Ti2VPt (P4/mmm) | HSE06 (remark: without LO-TO splitting) | top zone-centre optical mode: 319 cm-1
STe2Zr (P21/m) | HSE06+D3(BJ) (remark: without LO-TO splitting) | top zone-centre optical mode: 316 cm-1
3R-MoS2 (R3m), at 2 GPa | PET-MAD-S 1.6+D3(BJ) (machine-learned potential) (remark: without LO-TO splitting) | top zone-centre optical mode: 442 cm-1; vs experiment: MoS2 (P63/mmc) at ambient pressure: highest zone-centre phonon = 470 cm⁻¹ (300 K, infrared reflectivity)
LiRbSe2Zn (I-4m2) | SevenNet-0 (machine-learned potential) (remark: without LO-TO splitting) | top zone-centre optical mode: 298 cm-1
GaMnSi (I4/mmm) | HSE06 (remark: without LO-TO splitting) | top zone-centre optical mode: 504 cm-1
Cs2Mg2O7Si2 (P-31m) | PET-OMAD-S (machine-learned potential) (remark: without LO-TO splitting) | top zone-centre optical mode: 844 cm-1
As2Cu2PbSr (P-3m1) | PBEsol (remark: without LO-TO splitting) | top zone-centre optical mode: 211 cm-1
V2Fe (P-3m1), at 2.5 GPa | r²SCAN (remark: without LO-TO splitting) | top zone-centre optical mode: 324 cm-1
AtHg (F-43m) | PET-MAD-S 1.6 (machine-learned potential) (remark: without LO-TO splitting) | top zone-centre optical mode: 50 cm-1
InGaPSb (Pmm2) | r²SCAN (remark: without LO-TO splitting) | top zone-centre optical mode: 304 cm-1
Fe2Na2OSe2 (I4/mmm) | r²SCAN (remark: without LO-TO splitting) | top zone-centre optical mode: 449 cm-1
Al5RhTi2 (Cmmm) | PET-MAD-S 1.6 (machine-learned potential) (remark: without LO-TO splitting) | top zone-centre optical mode: 380 cm-1